First-principles data

r²SCANh run on stillwellite-type PbBPO5, under 1.5 GPa pressure finished: theoretical E_g = 5.94 eV
DFT-LDA run on CdMgSeTe (R3m) finished: theoretical E_g = 1.02 eV
HSE12s run on cubic Al4 Ca1 Mg1 (F-43m) finished: theoretical E_g = 0.00 eV
HSE run on tetragonal Ge2 Ir2 U1 (I4/mmm), biaxially strained by +1% in the (001) plane (remark: not the ground state) finished: theoretical E_g = 0.00 eV
HSE run on tetragonal Ca2 Lu1 O6 Ru1 (P4/mmm) finished: theoretical E_g = 0.00 eV
r²SCAN+rVV10 run on tetragonal Ge1 Se1 Ti1 (P4/nmm), ε = +1% along [100], all other strain components zero finished: theoretical E_g = 0.00 eV
SCAN run on trigonal Hg3 Se5 Te1 Zn3 (P3m1) finished: theoretical E_g = 0.00 eV
r²SCAN+D3(BJ) run on ZrTaSnS6 (Cm) finished: theoretical E_g = 0.00 eV
r²SCANh run on CaTiF6 (Fm-3m) finished: theoretical E_g = 6.55 eV
N12-SX run on monoclinic Cu2 Se3 Si1 (Cc), (010) in-plane biaxial strain of -2.4%, no out-of-plane cell relaxation finished: theoretical E_g = 1.72 eV
TPSSh run on rhombohedral Ca1 O3 Sn1 (R-3) finished: theoretical E_g = 4.26 eV [measured: band gap 4.4 eV (powder, optical absorption)]
HSE run on CsGdSe2 (P63/mmc), on the lattice of CsGdS2 finished: theoretical E_g = 2.16 eV